Calculated properties

## Cu16ZnGa6ZrB8S32 (P-4)
r2SCANh results
net magnetization: 0.00 Bohr magnetons per atom

## Mn2ZnN (Cmcm, #63)
r2SCAN meta-GGA results
incompressibility: 105 GPa

## Cu2MoO4 (C2/c, #15)
r2SCAN+U results
formation energy per atom: -1.32 eV per atom

## BaPtSi (Cmce)
r2SCAN meta-GGA results
net magnetization: 0.00 Bohr magnetons per atom

## titanium dioxide (TiO2) (I4/m, #87)
DFT (PBEsol) results
formation energy per atom: -3.08 eV per atom
measured: TiO2 (P42/mnm): formation enthalpy -943.9 kJ/mol (298 K, CODATA review of thermochemical data)

## Cu2TeBr (R3m, #160)
rev-vdW-DF2 results
volume per atom: 24.2 Å3/atom

## Cr4Nb9S16 (C2, #5)
r2SCAN meta-GGA results
shear modulus: 58 GPa
Young modulus: 145 GPa

## Zn17Zr17TaN36 (Cm)
r2SCAN meta-GGA results
density: 6.32 g/cm3
formation energy with respect to competing phases: 42 meV atom⁻¹
E_coh: 5.34 eV per atom
DOS at the Fermi level: 0.15 per eV per atom

## calcium oxide (CaO) (P6_3/mmc, #194)
r2SCAN meta-GGA results
electron density-of-states effective mass: 1.63 m₀
valence-band DOS effective mass: 1.70 m₀
minimum energy separation to the next conduction band for states near the CBM: 0.79 eV
minimum directional electron effective mass: 0.66 m₀
vertical energy gap from the conduction band edge to the next band up: 1.24 eV
closest approach in energy of the top valence band to the next lower band around the VBM: 0.30 eV
measured: CaO (phase not stated): electron mass 0.5 m_e (700 K, Hall mobility)

## NaCu3Sn2O6 (C2/m, #12)
r2SCAN meta-GGA results
formation energy per atom: -1.36 eV per atom

## YSiTe3 (P-1)
derived from HSE06, and from the study of doping limits (r2SCAN+rVV10, against HSE06's band edges) results
doping-limit window width: 1.91 eV

## Zn3Se2S (Cc, #9)
r2SCAN+rVV10 results
net magnetization: 0.00 Bohr magnetons per atom

## FePd8 (I4/mmm)
r2SCAN meta-GGA results
density: 11.40 g/cm3
formation energy with respect to competing phases: -7 meV atom⁻¹
E_coh: 4.27 eV per atom
DOS at the Fermi level: 0.76 per eV per atom

## Co3Ni2 (P4_132, #213)
r2SCAN meta-GGA results
net magnetization: 1.40 Bohr magnetons per atom
measured: Co0.6Ni0.4 (alloy, Fm-3m): saturation moment per atom 1.33 μB

## RbCu2TaTe2Se2 (Ama2, #40)
r2SCAN+rVV10 results
net magnetization: 0.00 Bohr magnetons per atom

## Ga3Sb2As (Cmc2_1, #36)
r2SCAN+rVV10 results
formation energy per atom: -0.26 eV per atom

## AgVMoTeO8 (C2, #5)
r2SCAN meta-GGA results
formation energy per atom: -1.70 eV per atom

## LaGdAl2O6 (R32, #155)
r2SCAN meta-GGA results
volume per atom: 10.6 Å3/atom

## Ca5Sc2O8 (C2/m)
HSE06 hybrid DFT results
calculated bandgap: 5.34 eV

## Sr5Si2IF (I4/mcm, #140), face: (0 0 1)
r2SCAN, with faces that a learned potential relaxed and DFT didn't results
E_form of a 5 nm particle from MLFF-relaxed slabs not re-relaxed in DFT: -1.150 eV per atom

## RbZr2N3 (P-3m1, #164)
r2SCANh results
net magnetization: 0.00 Bohr magnetons per atom

## KZr2N3 (I4/mmm, #139)
r2SCANh results
calculated bandgap: 2.20 eV

## CrB-type tantalum monoboride, (111) surface plane
DFT (PBEsol) results
E_vac − E_F: 4.39 eV
measured: TaB (Cmcm): work function 2.9 eV

## HfTi2Ga (P-3m1)
r2SCAN meta-GGA results
formation energy per atom: -0.30 eV per atom